DFT results

BLYP+D3 predicts that tetragonal Rb2CdGeTe4 (space group No. 121) has a calculated minimum vertical band gap of 0.607 eV. rVV10 gives monoclinic C6H8As2O4S (space group No. 11) (remark: without LO-TO splitting) a highest Γ-point phonon frequency of 3221 1/cm. LDA gives orthorhombic BaZnPbGa2 (space group No. 44) a DOS within ~0.2 eV of EF of 0.305 states/eV per atom. PBEsol predicts that hexagonal TiCu2Al (space group No. 194) has a volume of 13.7 Å³/atom. As measured, TiCu2Al (Fm-3m) has a volume of 13.66 Å³/atom (diffraction). PBEsol gives tetragonal In6GaBi (space group No. 123) (remark: without LO-TO splitting) a highest Γ-point phonon frequency of 113 1/cm. r2SCAN predicts that monoclinic La5ScAs6 (space group No. 12) has an average distance from the As site to its 6 nearest neighbors of 3.047 Å. SevenNet-0 (machine-learned potential) gives Sr3Sc2ZrO9 (space group P-3m1) a volume of 14.4 Å³/atom. r2SCAN predicts that Y5CoHg4 (space group P4/mmm) (at 0.5 GPa) has a lattice parameter a of 3.613 Å, a lattice constant c of 18.50 Å, a density of 8.979 g/cc, a mean nearest-neighbour distance of 3.136 Å, a shortest bond length from Hg to its first coordination sphere of 3.173 Å and a d_max from Hg to its first coordination shell of 3.830 Å. HSE06+D3 gives hexagonal ordered GaTe0.5Se0.5 (space group No. 187) a volume of 27.8 Å³/atom. HSE06 predicts that SnZrO3 (space group Amm2) has a d_max from O to its first coordination shell of 2.264 Å. SevenNet-0 (machine-learned potential) predicts that YIn2Ga2N5 (space group Immm) has a volume of 12.1 Å³/atom. LDA gives trigonal Ni8AuInSn2 (space group No. 156) a DOS within ~0.4 eV of EF of 0.861 states/eV per atom. r²SCAN+rVV10 predicts that monoclinic ordered Mg0.5Hg0.5S (space group No. 11) has an average distance from the Mg site to its 3 nearest neighbors of 2.428 Å. HSE06 gives chalcostibite CuSbS2 (space group No. 62) a calculated band gap of 1.69 eV. Measurements on it find a band gap of 1.4 eV (powder, diffuse reflectance). PET-OMat-S (machine-learned potential) predicts that trigonal Nb3Co3Cu4 (space group No. 156) (remark: without LO-TO splitting) has a highest Γ-point phonon frequency of 270 1/cm. LDA predicts that triclinic CuFeBr2I2 (space group No. 1) has a magnetic moment of 0.00 Bohr magnetons per atom.